Q: What does PET-OMat-S (machine-learned potential) give for K2AgFeH6 (space group P4/mmm) (remark: without LO-TO splitting)?
A: The ω_max(Γ) is 1578 cm^-1.

Q: What does SevenNet-l3i5 (machine-learned potential) give for rhombohedral Al4 Bi3 Ga1 O12 (space group R3, rhombohedral) (remark: without LO-TO splitting)?
A: The ω_max(Γ) is 729 cm^-1.

Q: What does PET-OMat-S+D3(BJ) (machine-learned potential) give for Cs3Sb (space group Fm-3m) (at 2 GPa) (remark: without LO-TO splitting)?
A: The ω_max(Γ) is 90 cm^-1.

Q: What does rigid-ion Morse (force field) give for tetragonal Ba3 O5 Ti1 (space group I4/mcm, tetragonal) (remark: without LO-TO splitting)?
A: The ω_max(Γ) is 817 cm^-1.

Q: What does MACE-MPA-0 (machine-learned potential) give for tetragonal Al1 Bi2 Co1 O6 (space group P4/mmm, tetragonal) (remark: without LO-TO splitting)?
A: The ω_max(Γ) is 609 cm^-1.

Task: estimate the PET-MAD-S 1.6 (machine-learned potential) result for Sn3P4 (space group P63/m) (remark: without LO-TO splitting).
Answer: ω_max(Γ) 381 cm^-1

Q: What does PET-OMat-S (machine-learned potential) give for 4H-silicon carbide (-1.6% uniaxial strain along [0001]) (remark: without LO-TO splitting)?
A: The ω_max(Γ) is 929 cm^-1.
As measured, unstrained SiC (3C (zinc blende), F-43m) has a highest zone-centre phonon of 797.5 cm⁻¹ (292 K, FTIR reflectance).

Task: estimate the rev-vdW-DF2 result for hexagonal BN (boron nitride) (space group P-6m2, hexagonal) (-3% uniaxial strain along [11-20]) (remark: without LO-TO splitting).
Answer: ω_max(Γ) 1426 cm^-1
In the lab, unstrained BN (hexagonal layered (h-BN), P63/mmc) shows a highest zone-centre phonon of 1365 cm⁻¹ (powder, Raman spectroscopy).